First-principles data

When CdAlPS in R3m, no. 160 is calculated with DFT-LDA, the lowest optical phonon at the zone centre (negative if imaginary) is 69.12 cm⁻¹.
When ordered Mg0.2Zn0.8Se in I-4, no. 82 is calculated with DFT (r2SCAN), the mean electron mass is 0.15 electron masses.
When SrNi2In2 in I4/mmm, no. 139 is calculated with DFT (PBEsol), the resistivity times mean free path, ρλ (in the basal plane) is 9.784 10⁻¹⁶ Ω m², the resistivity times mean free path, ρλ (along c) is 13.65 10⁻¹⁶ Ω m², the Poisson's ratio (Hill average) is 0.341, the longitudinal speed of sound in a polycrystal is 4.010 km/s, the transverse speed of sound in a polycrystal is 1.971 km/s and the elastic Debye temperature is 241.7 K.
When Au3VSe4 in P-43m, no. 215 is calculated with DFT (PBEsol) (remark: without LO-TO splitting), the top optical phonon is 282 cm⁻¹.
When K3Na6As2P in Immm, no. 71 (+1.5% biaxial strain in the (010) plane) is calculated with DFT (r2SCAN), the volume is 24.6 Å³ per atom.
When TiMoSi3C5 in P3m1 (+2% biaxial strain in the (0001) plane) is calculated with DFT (r2SCAN), the strain normal to the (0001) plane is -1.006 %.
When Nb3ReS8 in R3m, no. 160 is calculated with rVV10, the lowest optical phonon at the zone centre (negative if imaginary) is 122.8 cm⁻¹.
When AgCd2AlTe4 in I-42m is calculated with DFT (PBEsol), the volume is 32.0 Å³ per atom.
We ran DFT (r2SCAN) on Nb3VAu4Al4 in C2/m, no. 12 and found that its energy of formation is -0.33 eV per atom.
Measurements on LiLa2RuO6 (P21/c) find an ordered moment of 2.2 μB (powder, for Ru, neutron diffraction). We ran SOGGA on double perovskite LiLa2RuO6 (remark: not the ground state) and found that its largest spin moment on one atom is 1.877 μB.
When ordered MgSe0.5Te0.5 in R-3m, no. 166 (-2.4% biaxial strain in the (0001) plane, other dimensions held) is calculated with hybrid DFT (HSE06), the computed band gap is 1.02 eV.
When TiTaCd2 in P4/mmm, no. 123 is calculated with SCAN+rVV10, the density of states within about 0.2 eV of the Fermi level is 0.639 states/eV per atom, the mean Fermi velocity is 4.772 10⁵ m/s, the spin polarisation near the Fermi level is -0.45 % and the largest spin moment on one atom is 0.964 μB.
We ran hybrid DFT (HSE06) on NiCu2 in Cmcm and found that its energy of formation is 0.10 eV per atom.
We ran PBEsol+D3(BJ) on Ba2ZnSn in Fm-3m, no. 225 and found that its volume is 32.8 Å³ per atom.
Measurements on unstrained SiO2 (C2/c) find a volume of 12.71 Å³/atom (diffraction). When coesite (silica) (+1.2% biaxial strain in the (100) plane) is calculated with non-SCC DFTB (tight binding), the volume is 11.2 Å³ per atom.
We ran PET-OMat-S (machine-learned potential) on Cd2Zn2SeTe3 in P3m1 and found that its energy of formation is -0.47 eV per atom.